Computed values

According to SevenNet-0 (machine-learned potential), Co$_2$FeMn (P4mm) has a B$_0$ of 385 GPa.
According to PET-MAD-S 1.6 (machine-learned potential), Bi3SbSe2Te4 (Cm) has a B$_0$ of 21 GPa.
According to DFT-PBE, SnGeSi$_{10}$ (Cm) has a B$_0$ of 80 GPa.
At the PET-OMat-S (machine-learned potential) level, Sc$_2$Y$_2$Si$_3$ (P$\bar{6}$m2) shows a B$_0$ of 61 GPa.
According to MACE-MPA-0 (machine-learned potential), SnHfSi$_2$O$_8$ (I$\bar{4}$) has a B$_0$ of 215 GPa.
According to SevenNet-l3i5 (machine-learned potential), Li2SbAsO6 (R3) has a B$_0$ of 78 GPa.
At the PET-OMat-S (machine-learned potential) level, ordered Al$_{0.25}$Ga$_{0.75}$H$_3$ (R$\bar{3}$m) shows a B$_0$ of 28 GPa.
According to DFT-PBEsol, TaNbC2 (P-6m2) has a B$_0$ of 301 GPa.
According to DFT-PBEsol, Zn$_2$MgAu$_3$ (P$\bar{3}$m1) has a B$_0$ of 117 GPa.
At the DFT-PBEsol level, ordered GaSb$_{0.25}$P$_{0.75}$ (P$\bar{4}$3m) shows a B$_0$ of 73 GPa.
According to DFT-PBEsol, WNbC$_2$ (P4/mmm) has a B$_0$ of 356 GPa.
According to SevenNet-0+D3(BJ) (machine-learned potential), Ge$_3$Si$_3$P$_4$As$_2$ (Cm) has a B$_0$ of 45 GPa.
According to PET-OMat-S (machine-learned potential), CaY2TeSe3 (Pm) has a B$_0$ of 38 GPa.
According to PET-OMat-S+D3(BJ) (machine-learned potential), ordered In$_{0.75}$Ga$_{0.25}$Se (Pm) has a B$_0$ of 28 GPa.
According to MACE-MPA-0 (machine-learned potential), ordered GaSb$_{0.75}$As$_{0.25}$ (P$\bar{4}$3m) has a B$_0$ of 50 GPa.
At the PET-OMat-S (machine-learned potential) level, ordered NiGe$_{0.5}$Si$_{0.5}$ (Pmn2$_1$) shows a B$_0$ of 148 GPa.
At the SevenNet-0 (machine-learned potential) level, barium iron tantalate (P4/mmm) shows a B$_0$ of 140 GPa.
According to PET-OMAD-S (machine-learned potential), ordered PtGe$_{0.5}$Si$_{0.5}$ (Pmma) has a B$_0$ of 178 GPa.
According to PET-OMat-S (machine-learned potential), Al$_4$P$_2$AsSb (Pmm2) has a B$_0$ of 68 GPa.
According to MACE-MPA-0+D3(BJ) (machine-learned potential), ordered GeAs$_{0.5}$P$_{0.5}$ (Cm) has a B$_0$ of 51 GPa.
According to DFT-PBE, ordered Ba$_{0.5}$Sr$_{0.5}$Cd (Fm$\bar{3}$m) has a B$_0$ of 22 GPa.
At the PET-OMAD-S+D3(BJ) (machine-learned potential) level, Al$_4$In$_4$S$_3$Se$_5$ (Pm) shows a B$_0$ of 36 GPa.
At the PET-OMat-S (machine-learned potential) level, Na$_2$K$_2$PCl (Pmn2$_1$) shows a B$_0$ of 13 GPa.
According to MACE-MPA-0 (machine-learned potential), LiAsSe$_2$ (C2/m) has a B$_0$ of 16 GPa.
At the SevenNet-0 (machine-learned potential) level, Sc4AlN5 (I4/mmm) shows a B$_0$ of 200 GPa.
At the DFT-PBE level, HfTiB4 (Immm) shows a B$_0$ of 250 GPa.
At the PET-OMat-S (machine-learned potential) level, SiC$_3$ (P$\bar{4}$m2) shows a B$_0$ of 263 GPa.
According to DFT (LDA), WSO$_6$ (R$\bar{3}$) has a B$_0$ of 138 GPa.
At the PET-OMat-S (machine-learned potential) level, Hg$_3$Cd$_2$ZnS$_3$Te$_3$ (Cm) shows a B$_0$ of 41 GPa.
According to PET-OMat-S (machine-learned potential), Fe$_3$Mn$_2$ (Immm) has a B$_0$ of 151 GPa. Experiment gives Fe3Mn2 (alloy, Fm-3m) a bulk modulus of 123 GPa (293 K, ultrasonic pulse-echo overlap).
According to SevenNet-l3i5 (machine-learned potential), HfSnGe2O8 (P-1) has a B$_0$ of 194 GPa.
At the MACE-MPA-0 (machine-learned potential) level, Ni$_4$Rh (Immm) shows a B$_0$ of 217 GPa.